Simulation summary

[PBE] BaAg2Ge2 (I4/mmm): volume = 23.5 Å³ per atom; vs lab value: volume = 22.42 Å³/atom (diffraction)
[PBEsol] ZrO2: monoclinic ZrO2 with 3 C and 1 H added, and 2 O removed, in charge state +1, structure 879401: energy from the start = -0.01 eV